First-principles data

PET-OMat-S (machine-learned potential) gives TiSiC2 in P3m1, #156 (biaxially strained by -1% in the (0001) plane) (remark: without LO-TO splitting) a maximum zone-center phonon frequency (no LO-TO splitting) of 737 cm^-1.
r2SCAN gives BaZnF4 in Cmc21, #36 (remark: without LO-TO splitting) a maximum zone-center phonon frequency (no LO-TO splitting) of 485 cm^-1.
r2SCAN gives zincblende AlN (remark: without LO-TO splitting) a maximum zone-center phonon frequency (no LO-TO splitting) of 663 cm^-1. In experiments on AlN (F-43m), the highest zone-centre phonon is 646 cm⁻¹ (film, infrared spectroscopic ellipsometry).
PBE+D3(BJ) predicts that Hf2S3Se in P3m1, #156 (remark: without LO-TO splitting) has a maximum zone-center phonon frequency (no LO-TO splitting) of 326 cm^-1.
PET-MAD-S 1.6 (machine-learned potential) gives rutile WO2 in P42/mnm, #136 (remark: without LO-TO splitting) a maximum zone-center phonon frequency (no LO-TO splitting) of 735 cm^-1.
PBEsol gives YInN2 in P4/mmm (remark: without LO-TO splitting) a maximum zone-center phonon frequency (no LO-TO splitting) of 463 cm^-1.
PET-OMAD-S (machine-learned potential) predicts that Zn3S2Se in P3m1, #156 (remark: without LO-TO splitting) has a maximum zone-center phonon frequency (no LO-TO splitting) of 329 cm^-1.
PBEsol gives HgZnSeTe in R3m, #160 (with the lattice vectors of CdZnSeTe) (remark: without LO-TO splitting) a maximum zone-center phonon frequency (no LO-TO splitting) of 209 cm^-1.
PET-OMAD-S (machine-learned potential) predicts that HgO in P63mc, #186 (remark: doubtful: it relaxed to a cell whose proportions differ from the given one's by over 8%; without LO-TO splitting) has a maximum zone-center phonon frequency (no LO-TO splitting) of 282 cm^-1.
SevenNet-l3i5 (machine-learned potential) predicts that ZrCo6Ge3Si3 in P-6m2, #187 (remark: without LO-TO splitting) has a maximum zone-center phonon frequency (no LO-TO splitting) of 425 cm^-1.
SevenNet-l3i5 (machine-learned potential) gives cubic SrTiO3 (uniaxial [111] strain of +0.5%) (remark: without LO-TO splitting) a maximum zone-center phonon frequency (no LO-TO splitting) of 506 cm^-1. Experiment gives unstrained SrTiO3 (cubic perovskite, Pm-3m) a highest zone-centre phonon of 546 cm⁻¹ (earlier experimental reports).
PET-OMat-S+D3(BJ) (machine-learned potential) predicts that K3CuCr2O8 in P-3m1, #164 (remark: without LO-TO splitting) has a maximum zone-center phonon frequency (no LO-TO splitting) of 953 cm^-1.